crystal  symmetry  case  method  computed electronic band gap [eV]  lab value
3C-SiC  F-43m, cubic  uniaxial strain ∥ [001]: -3%, transverse dimensions constant  HSE  1.98  unstrained SiC (3C, F-43m): band gap = 2.36 eV (300 K)
tetragonal Pd1 Rh1  P4/mmm, tetragonal  -  revPBE  0.00  -
tetragonal Ge1 Pt2 Si1 Ti2  P-4m2, tetragonal  +2.25% shear, axes [001] and [110]  r²SCAN0  2.46  -
zinc-blende ZnS  -  ε_biax = -1.5% in the (001) plane  HSE  3.51  unstrained ZnS (zincblende, F-43m): band gap = 3.7 eV (300 K)
rhombohedral As2 Na1 Ta1  R-3m, rhombohedral  -  HSE  0.00  -
cubic Br3 Cl1 Cu4  P-43m, cubic  -  GGA-PBE  0.43  -
AlBPSb  P3m1  at 12 GPa  PBE0  1.70  -
hexagonal B1 N1  P-6m2, hexagonal  -3% biaxial strain parallel to (0001), zero out-of-plane strain  HSE06@PBE  5.84  unstrained B1 N1 (P-6m2): optical gap = 6.04 eV (deep-UV cryogenic micro-photoluminescence of the exciton)
rhombohedral C2 Si1 Zr1  R3m, rhombohedral  +2.25% [0001] uniaxial strain  GW (G0W0@PBEsol)  1.31  -
trigonal B1 Ga1 P1 Sb1  P3m1, trigonal  -  GW (G0W0@PBEsol)  1.23  -
Al1 As1  -  under 8 GPa pressure  WC  1.18  Al1 As1 (F-43m) at ambient pressure: band gap = 2.16 eV (298 K)
tetragonal C2 Si1 W1  P-4m2, tetragonal  -  rSCAN  0.00  -